First-principles data

Ba4Mg2PdAuSn4 (Imm2) was studied in PBEsol, where its cell volume per atom equals 32 A^3/atom.
Within PET-OMAD-S (machine-learned potential), α-Al<sub>4</sub>SiC<sub>4</sub> (+1.5% biaxial (0001) strain at constant perpendicular cell length) (remark: without LO-TO splitting) is found to have a maximum zone-center phonon frequency (no LO-TO splitting) of 857 cm⁻¹.
Within PBEsol, BaAgAu2Zn (I-4m2) is found to have a minimum optical phonon frequency ω<sub>min</sub> at the Γ point (imaginary modes negative) of 40.08 cm⁻¹.
Within PBEsol, Nb<sub>2</sub>AlC (R3m, No. 160) is found to have an electronic DOS in a window of about ±0.2 eV centered on the Fermi energy of 0.386 states/eV per atom, an average v<sub>F</sub> of 4.881 10⁵ m/s, an orientationally averaged unscreened plasma frequency of 4.711 eV, an ω<sub>p</sub> (basal plane) of 5.529 eV, a c-axis Drude plasma frequency of 2.334 eV and a (ρλ)_avg over directions of 12.71 10⁻¹⁶ Ω m².
Within TASK, ordered Cd<sub>0.4</sub>Mg<sub>0.6</sub>S<sub>0.4</sub>Te<sub>0.6</sub> (R3m, No. 160) is found to have a calculated direct gap E<sub>g</sub>,dir of 2.015 eV.
AgZn<sub>3</sub> (I4/mmm, No. 139) was studied in r2SCAN+SOC (remark: doubtful), where its average v<sub>F</sub> equals 10.95 10⁵ m/s.
ZrIr<sub>2</sub>Co (C2/m, No. 12) was studied in PBEsol, where its cell volume per atom equals 14 A^3/atom.
Ga<sub>4</sub>In<sub>2</sub>PSb<sub>5</sub> (P3m1, No. 156) (-2.4% equibiaxial strain in (11-20)) was studied in MACE-MPA-0 (machine-learned potential) (remark: without LO-TO splitting), where its maximum zone-center phonon frequency (no LO-TO splitting) equals 340 cm⁻¹.
CrB-type MoB was studied in rev-vdW-DF2, where its electronic DOS in a window of about ±0.2 eV centered on the Fermi energy equals 0.456 states/eV per atom and its average v<sub>F</sub> equals 5.791 10⁵ m/s.
Within LDA, ZnZrF<sub>6</sub> (R-3, No. 148) (remark: doubtful: it includes the strain energy of another functional's geometry) is found to have a formation energy per atom of -3.4 eV per atom.
Within SevenNet-l3i5 (machine-learned potential), KMg2Cd2As3 (R-3m) is found to have a single-crystal elastic constant C44 of 13.56 GPa, a Poisson's ratio (Hill) of 0.282, a longitudinal sound velocity v<sub>l</sub> (polycrystalline) of 3.646 km s⁻¹, a polycrystalline transverse sound velocity of 2.010 km s⁻¹ and a θ<sub>D</sub> from elastic constants of 223.4 K.
MnIr<sub>2</sub> (Cmmm, No. 65) (+3.6% [010] uniaxial strain, lateral dimensions fixed) was studied in PBEsol, where its electronic DOS in a window of about ±0.2 eV centered on the Fermi energy equals 0.956 states/eV per atom, its electron spin polarization in an energy window around E<sub>F</sub> equals 38.24 % and its largest atomic spin magnetic moment equals 2.640 μB.
RhCo<sub>3</sub>Zn<sub>4</sub> (P4/mmm, No. 123) was studied in PBEsol, where its cell volume per atom equals 12 A^3/atom.
Within PET-OMAD-S (machine-learned potential), ordered Mg<sub>0.75</sub>Zn<sub>0.25</sub>O (P4/nmm, No. 129) (-2.25% biaxial (001) strain at constant perpendicular cell length) is found to have an elastic strain energy of 12.93 meV per atom and a half-trace of the in-plane stress tensor (compression negative) of -10.26 GPa.
Within r2SCAN, CuIn<sub>2</sub>PS<sub>2</sub> (I-4m2, No. 119) is found to have a cell parameter a of 4.040 Å, a lattice parameter c of 16.70 Å, a density of 4.731 g cm⁻³ and an average distance from each atom to its closest neighbor of 2.424 Å.
Within vdW-DF, ordered BaHf<sub>0.5</sub>Zr<sub>0.5</sub>SiO<sub>5</sub> (P-1, No. 2) is found to have a cell volume per atom of 14 A^3/atom.
Within r2SCAN, ordered In<sub>0.2</sub>Ga<sub>0.4</sub>Al<sub>0.4</sub>N (R3m, No. 160) is found to have a harmonic average of the effective mass of holes over crystal directions of 0.615 m0.
Within PBEsol, MgPdInSn (P3m1, No. 156) is found to have a formation energy per atom of -0.4 eV per atom.
Within PBEsol, ordered CaSnAs<sub>0.5</sub>P<sub>0.5</sub> (P4mm, No. 99) is found to have an electron-phonon resistivity at 300 K of 26 μΩ cm.
Sc<sub>2</sub>RuAl (Fm-3m, No. 225) was studied in HSE03+SOC, where its calculated band gap equals 0.0 eV.
Within G0W0+BSE, ordered ZnIn<sub>0.5</sub>Al<sub>1.5</sub>O<sub>4</sub> (R-3m, No. 166) is found to have a n(589 nm) with excitonic effects of 1.826.
Within RPA@PBEsol, Zr<sub>2</sub>TiRh (P4/mmm, No. 123) (remark: doubtful: it includes the strain energy of another functional's geometry) is found to have a formation energy per atom of -0.4 eV per atom.
rock-salt HfN (Fm-3m) (+1.8% shear strain between [110] and [001]) was studied in optB86b-vdW, where its electronic DOS in a window of about ±0.2 eV centered on the Fermi energy equals 0.303 states/eV per atom, its average v<sub>F</sub> equals 10.80 10⁵ m/s, its orientationally averaged unscreened plasma frequency equals 9.167 eV, its (ρλ)_avg over directions equals 6.639 10⁻¹⁶ Ω m², its elastic strain energy equals 1.278 meV per atom and its shear component of the stress tensor equals 2.004 GPa. In experiments on HfN (Fm-3m), the plasma energy is 8.09 eV (film, 295 K, Drude-Lorentz fit to published optical spectra).
Within HSE06, ordered Cs<sub>0.2</sub>Rb<sub>0.2</sub>Li<sub>0.6</sub>I (Cm, No. 8) is found to have a minimum optical phonon frequency ω<sub>min</sub> at the Γ point (imaginary modes negative) of 19.56 cm⁻¹.